Simulation summary

MgYCu4 in F-43m, #216 was studied in HSE06 (remark: without LO-TO splitting), where its highest zone-center phonon equals 243 cm-1. YTaAs in I4/mmm, #139 (ε_biax = +1.5% in the (001) plane) was studied in PBEsol (remark: without LO-TO splitting), where its highest zone-center phonon equals 213 cm-1. In experiments on Cu2ZnSnS4 (I-4), the highest zone-centre phonon is 352 cm⁻¹ (single crystal, polarised Raman scattering). Within HSE12s, kesterite-type copper zinc tin sulfide (remark: without LO-TO splitting) is found to have a highest zone-center phonon of 360 cm-1. SrCaSc4O8 in F-43m was studied in r2SCAN (remark: without LO-TO splitting), where its highest zone-center phonon equals 648 cm-1. Within r2SCAN, Hf2MoAu in P4/mmm, #123 (remark: without LO-TO splitting) is found to have a highest zone-center phonon of 201 cm-1. TiGaSb in P4/nmm, #129 was studied in PET-OMat-S (machine-learned potential) (remark: without LO-TO splitting), where its highest zone-center phonon equals 249 cm-1. NiAu in P4/nmm, #129 was studied in PET-OMat-S (machine-learned potential) (remark: without LO-TO splitting), where its highest zone-center phonon equals 232 cm-1. MgPb5ZnTe7 in R3m, #160 (keeping the MgCd5ZnTe7 lattice) was studied in PBEsol (remark: without LO-TO splitting), where its highest zone-center phonon equals 265 cm-1. InGaSb2 in P-4m2, #115 (under +3.6% shear between [110] and [001]) was studied in PBEsol (remark: without LO-TO splitting), where its highest zone-center phonon equals 207 cm-1. Within r2SCAN, La2O2Se in I4/mmm (-1% biaxial strain in the (001) plane) (remark: without LO-TO splitting) is found to have a highest zone-center phonon of 460 cm-1. Zn5S4Se in I-4, #82 was studied in Stillinger-Weber (force field) (remark: without LO-TO splitting), where its highest zone-center phonon equals 460 cm-1. MgCd3Te4 in P3m1, #156 (uniaxially strained by +1% along [1-100]) was studied in r2SCAN (remark: without LO-TO splitting), where its highest zone-center phonon equals 257 cm-1.